Calculated properties

Compound, Space group, Case, experiment, Method, Remark, Result
monoclinic Si2TiZr, P21/m, -3% biaxial strain in the (100) plane, -, PET-OMat-S (machine-learned potential), -, volume 15.7 Å³/atom
tetragonal InO8V2Y, I-4, -, -, DFT (PBEsol), -, lattice constant a 4.958 Å; lattice constant c 11.02 Å; density 5.318 g/cm³; mean distance to the nearest neighbour 1.822 Å
trigonal CdS2Se2Zn3, P3m1, -1.2% biaxial strain in the (0001) plane, -, WC, -, calculated smallest direct gap 0.646 eV
orthorhombic O6PbRu2Sr, Pmn21, -, -, DFT (r2SCAN), -, density of states within about 0.4 eV of the Fermi level 0.302 states/eV per atom; spin polarisation near the Fermi level -75.45 %; largest spin moment on one atom 1.116 μB
tetragonal AlIrRuTi, P4mm, at 6 GPa, -, DFT (PBEsol), without LO-TO splitting, highest zone-center phonon frequency 423 cm-1
monoclinic hafnium dioxide, -, +2.4% uniaxial strain along [010], -, DFT (r2SCAN), -, mean electron effective mass 1.23 m_e
tetragonal CuSO4 (copper sulphate), I-4, -, "CuSO4 (CuSO4 type, Pnma): ordered moment = 0.8 μB (for Cu, neutron diffraction)", DFT (PBE), -, largest spin moment on one atom 0.625 μB
rhombohedral NaTaO3 (sodium tantalum oxide), R3c, -, "NaTaO3 (perovskite, Pnma): band gap = 4.0 eV (powder, solid-state synthesis at 850 °C)", DFT (PBEsol), -, calculated smallest direct gap 2.806 eV
tetragonal GeLaO8SiTa, I-4m2, -, -, hybrid DFT (HSE06), -, calculated smallest direct gap 4.728 eV
trigonal MoSe4Sn, P-3m1, -, -, PBE+D3(BJ), -, density 6.655 g/cm³; mean distance to the nearest neighbour 2.645 Å; lattice constant a 3.510 Å; lattice constant c 24.82 Å; mean distance from the Sn site to its 6 nearest neighbours 2.713 Å
TaSbS5, Cmcm, -, -, SevenNet-l3i5 (machine-learned potential), without LO-TO splitting, highest zone-center phonon frequency 407 cm-1
CoAuSn8, C222, "-3% uniaxial strain along [100], other dimensions held", -, DFT (PBEsol), -, mean distance to the nearest neighbour 2.666 Å; shortest distance from Sn to its first shell of neighbours 2.632 Å; longest distance from Sn to its first shell of neighbours 3.209 Å
orthorhombic CoFeNiPt, Pmmm, -, -, EAM (force field), -, volume 11.7 Å³/atom
CSi2, C2/m, -, -, GFN1-xTB (tight binding), -, volume 14.4 Å³/atom
rhombohedral LiPF6 (lithium hexafluorophosphate), R-3, -, -, PET-OMat-S (machine-learned potential), -, volume 11.7 Å³/atom
trigonal GeSn, P3m1, -, -, DFT (LDA), -, volume 22.4 Å³/atom
6H-lead diiodide, -, -, "PbI2 (CdI2 type, P-3m1): shear modulus = 6.59 GPa (298 K, Hill average from single-crystal constants, Brillouin scattering)", rVV10, -, shear modulus (Hill average) 7.67 GPa; Young's modulus (Hill average) 20.05 GPa; elastic constant C11 27.80 GPa; elastic constant C12 12.59 GPa; elastic constant C13 12.90 GPa
trigonal CCdSeZr, P3m1, on the lattice of MgZrCSe, -, HSE06@PBE, -, calculated band gap 1.41 eV
B2 NbRu, Pm-3m, -, volume = 16.14 Å³/atom (diffraction), PBE+SOC, -, volume 16.1 Å³/atom
monoclinic CdMnSe2, Pm, +3% biaxial strain in the (100) plane, -, DFT (PBEsol), doubtful, hole mass (harmonic mean over directions) 0.355 m_e
tetragonal SeO2 (selenium(IV) oxide), P42/mnm, -, "SeO2 (downeyite, P42/mbc): density = 4.15 g/cm³", DFT (PBE), -, density 5.059 g/cm³; mean distance to the nearest neighbour 2.058 Å; lattice constant a 4.806 Å; lattice constant c 3.153 Å; mean distance from the Se site to its 6 nearest neighbours 2.066 Å
monoclinic InSn, C2/m, on the lattice of AgIn, -, revPBE, doubtful, mean Fermi velocity 14.12 10⁵ m/s
rhombohedral C2GeSi2, R3m, at 6 GPa, -, GFN1-xTB (tight binding), -, density of states within about 0.2 eV of the Fermi level 0.220 states/eV per atom
trigonal MoS3SeW, P3m1, "+2.4% biaxial strain in the (0001) plane, other dimensions held", -, DFT (LDA), -, hole mass (harmonic mean over directions) 0.662 m_e
trigonal NiSeTe, P3m1, +2% uniaxial strain along [0001], -, DFT (PBE), -, volume 21.5 Å³/atom
hexagonal Co3Ge2SiTi3, P-6, +2.4% uniaxial strain along [1-100], -, DFT (r2SCAN), -, "density of states within about 0.2 eV of the Fermi level 0.743 states/eV per atom; energy relative to the unstrained cell 5.169 meV/atom; uniaxial stress, positive in tension 5.118 GPa"
hexagonal MoS2Te2Ti, P-6m2, -, -, PBE+D3(BJ), -, volume 20.7 Å³/atom
HfZrO4, Pmmn, +1.6% biaxial strain in the (001) plane, -, DFT (PBE), doubtful, hole mass (harmonic mean over directions) 1.432 m_e
spinel manganese(IV) oxide, -, -2.25% biaxial strain in the (001) plane, unstrained MnO2 (P42/mnm): volume = 9.25 Å³/atom (diffraction), DFT (PBEsol), -, volume 10.5 Å³/atom
trigonal As4GaSc3, P3m1, -, -, DFT (r2SCAN), -, shear modulus (Hill average) 13.59 GPa; Young's modulus (Hill average) 37.90 GPa; elastic constant C11 87.49 GPa; elastic constant C12 77.93 GPa; elastic constant C13 30.81 GPa; elastic constant C33 92.20 GPa
monoclinic HfO8Ti2Zr, Pm, -, -, DFT (r2SCAN), doubtful, mean electron effective mass 2.60 m_e
cubic perovskite AlBiO3, -, -, -, DFT (LDA), -, volume 10.4 Å³/atom